Calculated properties

With r2SCAN+D3(BJ), we obtain for orthorhombic Sc3VO4Br4 (Fmm2, orthorhombic) (at a pressure of 6 GPa) a lattice constant a of 6.913 Å, a lattice constant b of 7.658 Å, a lattice constant c of 15.92 Å, a density of 4.488 g/cm³, a mean distance to the nearest neighbour of 2.181 Å and a shortest distance from V to its first shell of neighbours of 1.957 Å.
With r2SCAN, we obtain for orthorhombic Mg-Zr-Co compound MgZrCo (Cmcm, orthorhombic) (at a pressure of 6 GPa) a lattice constant a of 3.101 Å, a lattice constant b of 16.74 Å, a lattice constant c of 3.966 Å, a density of 5.628 g/cm³, a mean distance to the nearest neighbour of 2.550 Å and a shortest distance from Mg to its first shell of neighbours of 2.542 Å.
With r2SCAN, we obtain for SrZn2GaSi (I4mm) a lattice constant a of 4.269 Å, a lattice constant c of 10.67 Å, a density of 5.401 g/cm³, a mean distance to the nearest neighbour of 2.668 Å, a shortest distance from Ga to its first shell of neighbours of 2.485 Å and a longest distance from Ga to its first shell of neighbours of 2.578 Å.
With r2SCAN+D3(BJ), we obtain for rhombohedral Ca3Sb2S4Te2 (R-3m, rhombohedral) (-0.75% (0001) biaxial strain) a lattice constant a of 4.046 Å, a lattice constant c of 60.28 Å, a density of 4.356 g/cm³, a mean distance to the nearest neighbour of 2.872 Å, a shortest distance from Ca to its first shell of neighbours of 2.829 Å and a longest distance from Ca to its first shell of neighbours of 2.844 Å.
Calculations on 3R-NbSe2 (-0.5% uniaxial deformation along [11-20]) with r2SCAN+D3(BJ) yield a lattice constant a of 3.458 Å, a lattice constant c of 19.16 Å, a density of 6.317 g/cm³, a mean distance to the nearest neighbour of 2.595 Å, a shortest distance from Se to its first shell of neighbours of 2.593 Å and a longest distance from Se to its first shell of neighbours of 2.602 Å. In experiments on unstrained NbSe2 (2H, P63/mmc), the density is 6.3 g/cm³. In experiments on unstrained NbSe2 (3R, R3m), a = 3.45 Å.
With r2SCAN, we obtain for SiGe (C2/m) a lattice constant a of 13.01 Å, a lattice constant b of 3.926 Å, a lattice constant c of 6.792 Å, a density of 3.917 g/cm³, a mean distance to the nearest neighbour of 2.377 Å and a β of the conventional cell of 100.0 °.
With HSE06, we obtain for chalcopyrite AgGaSe2 (I-42d) a lattice constant a of 6.028 Å, a lattice constant c of 11.07 Å, a density of 5.543 g/cm³, a mean distance to the nearest neighbour of 2.486 Å, a shortest distance from Ag to its first shell of neighbours of 2.666 Å and a longest distance from Ag to its first shell of neighbours of 2.666 Å. As measured, it has a = 5.985, c = 10.9 Å (chalcopyrite, 298 K) and a density of 5.7 g/cm³ (chalcopyrite, 298 K).
With r2SCAN, we obtain for hexagonal RbVBr3 (rubidium vanadium bromide) (P6_3/mmc, hexagonal) (remark: not the ground state) a lattice constant a of 7.454 Å, a lattice constant c of 6.452 Å, a density of 4.024 g/cm³, a mean distance to the nearest neighbour of 2.860 Å and a mean distance from Br to its 2 nearest neighbours of 2.643 Å. Measurements on RbVBr3 (P63/mmc) find a = 7.408, c = 6.28 Å (diffraction).